First-principles data

Task: estimate the r²SCAN result for Al (under uniaxial strain of -1% in the [110] direction).
Answer: electron-phonon mass enhancement parameter λ 0.365 and electron mean free path λ (300 K) 28.03 nm
As measured, unstrained Al (Fm-3m) has an electron–phonon coupling constant of 0.38 (by McMillan's formula).

Task: estimate the PET-OMAD-S (machine-learned potential) result for tetragonal Be2SSe [P-4m2, tetragonal] (periodic 2/2 multilayer).
Answer: average volume per atom 15.5 Å3/atom

Q: What does GGA-PBEsol give for tetragonal CHfNZr [P4/mmm, tetragonal]?
A: The electrical resistivity at 300 K is 12.4 uOhm cm.

Task: estimate the DFT-LDA result for rutile IrO2 (under 6 GPa pressure).
Answer: computed bandgap energy 0.00 eV
Measurements on IrO2 (rutile, P42/mnm) at ambient pressure find a band gap of 0 eV (metallic, no gap).

Q: What does GGA-PBEsol give for alpha-Li2O (under 5 GPa pressure)?
A: The lattice parameter a is 4.505 Å, the crystallographic density Dx is 2.171 g/cm3, the ⟨dNN⟩ is 1.951 Å, the d_min(Li–first shell) is 1.951 Å, the distance from lithium to the furthest atom in its first coordination sphere is 1.951 Å and the ΔV/V is -5.199 %.
Measurements on Li2O (antifluorite, Fm-3m) at ambient pressure find a = 4.628 Å. Measurements on Li2O (fluorite, Fm-3m) at ambient pressure find a density of 2.01 g/cm³ (X-ray).

Q: What does HSE06@PBE give for ClNa?
A: The computed min. direct gap is 6.498 eV.
As measured, it has a band gap of 8.5 eV (ClNa structure, approximate value).

Q: What does GGA-PBEsol give for MgO [Fm-3m] (-1% biaxial strain in the (111) plane)?
A: The computed bandgap energy is 4.77 eV.
In the lab, unstrained MgO (Fm-3m) shows a band gap of 7.8 eV (direct).

Q: What does EAM (force field) give for B2 MoW [Pm-3m]?
A: The average volume per atom is 15.9 Å3/atom.

Task: estimate the GGA-PBEsol result for fcc Ti.
Answer: crystallographic density Dx 4.767 g/cm3, ⟨dNN⟩ 2.868 Å, lattice parameter a 4.055 Å and mean bond length between the Ti site and its 12 nearest neighbours 2.868 Å
In experiments on Ti (fcc, Fm-3m), a = 4.116 Å (film, nanostructure, nanocrystalline, ECR plasma sputtered on NaCl, X-ray and electron diffraction). In experiments on Ti (phase not stated), the density is 4510 kg/m³, or 4.51 g/cm³ (100 K).

Task: estimate the DFT-LDA result for tetragonal Cd2MgS3 [I-4m2, tetragonal].
Answer: computed bandgap energy 1.50 eV

Q: What does GGA-PBEsol give for AlB2N3 [I-4m2] (-1.6% biaxial strain in the (001) plane)?
A: The vt (polycrystal) is 7.963 km/s and the Debye characteristic temperature from elastic data is 1364 K.

Task: estimate the GGA-PBE result for 3C-SiC [F-43m] (at 10 GPa).
Answer: average volume per atom 10.0 Å3/atom
In experiments on SiC (F-43m) at ambient pressure, the volume is 10.35 Å³/atom (diffraction).

Task: estimate the GGA-PBEsol result for hexagonal C2WZr [P-6m2, hexagonal].
Answer: E_form -0.47 eV per atom

Task: estimate the GW (G₀W₀@PBE) result for trigonal AlGaInP3 [P3m1, trigonal] (under uniaxial strain of +0.8% in the [0001] direction).
Answer: computed min. direct gap 1.831 eV

Task: estimate the r²SCAN result for cubic BrCs [Pm-3m, cubic] (with the lattice vectors of CsCl).
Answer: incompressibility 30 GPa
When unstrained BrCs (CsCl structure, Pm-3m) is measured, the bulk modulus is 15.9 GPa (298 K, adiabatic).

Task: estimate the revPBE result for hexagonal BMo [P-6m2, hexagonal] (with the lattice vectors of MoC).
Answer: D(E) averaged from about 0.2 eV below to about 0.2 eV above EF 0.786 states/eV per atom and average vF 4.826 10⁵ m/s